cuprite red copper oxide, +1.5% biaxial strain in the (001) plane / PET-OMAD-S+D3(BJ) (machine-learned potential) (remark: without LO-TO splitting) / highest zone-center phonon frequency 692 cm-1; vs lab value: unstrained Cu2O (cuprite, Pn-3m): highest zone-centre phonon = 605 cm⁻¹ (single crystal, infrared reflectance with Kramers-Kronig transformation)
hafnium tungsten niobium carbide HfW4NbC6 (P3m1, no. 156) / optB88-vdW / calculated band gap 0.0 eV